Calculated properties

formula & space group & system & functional & remark & result & experiment \\
\hline
Li2BiNbO6 & No. 146 & (10-10) plane strained biaxially by -1% & PBE & doubtful & electron effective mass 0.78 m₀ & - \\
CdSn3O4 & P4mm & - & rev-vdW-DF2 & - & electron effective mass 0.94 m₀ & - \\
carbon & - & free-standing 2D crystal & PBE & - & mean in-plane stiffness (2D Young's modulus) 344.0 N/m & - \\
ZrVMo2Si4 & No. 25 & - & PBEsol & - & cell volume per atom 15 Å^3/atom & - \\
CdCuSSe & No. 160 & - & PW91 & doubtful: it includes the strain energy of another functional's geometry & E_form -0.2 eV/atom & - \\
ZnIn2SnO6 & No. 187 & - & PBEsol & doubtful: it includes the strain energy of another functional's geometry & E_form -1.4 eV/atom & - \\
WSSe & - & free-standing 2D crystal, -2.4% in-plane biaxial strain & PBE & doubtful & ionization potential (IP) 5.6 eV & - \\
CsAgF3 & No. 140 & - & r2SCAN & - & density of states within about 0.2 eV of the Fermi energy 0.227 states/eV per atom & - \\
NiAl2 & I4/mmm & +6.75% shear strain between [001] and [100] & PBEsol & - & theoretical bandgap energy 0.0 eV & - \\
Hg4PTe2Br & No. 25 & keeping the Cd4PTe2Br lattice & PBE & doubtful & density of states within about 0.2 eV of the Fermi energy 0.020 states/eV per atom & - \\
InAgZr2O6 & No. 121 & - & PBE & - & electron effective mass 0.31 m₀ & - \\
rock-salt InP & Fm-3m & - & PET-OMat-S (machine-learned potential) & without LO-TO splitting & highest-frequency Γ mode without LO–TO splitting 131 1/cm & InP (zinc blende, F-43m): highest zone-centre phonon 305 cm⁻¹ (single crystal, 300 K, Raman scattering) \\
Hf3ZrS8 & P-4m2 & - & PBE & doubtful & electron effective mass 0.50 m₀ & - \\
Cd2ZnS3 & No. 119 & [100] axis strained uniaxially by +2% & LDA & - & m_h* (harmonic average over directions) 0.320 m₀; E_strained − E_unstrained 1.767 meV/atom; applied uniaxial stress (σ > 0 for tension) 1.288 GPa & - \\
cubic spinel cadmium indate & - & - & PBE & doubtful & m_h* (harmonic average over directions) 1.768 m₀ & - \\
Ca2SbBr & No. 187 & - & PET-OMat-S (machine-learned potential) & - & E_form -1.3 eV/atom & - \\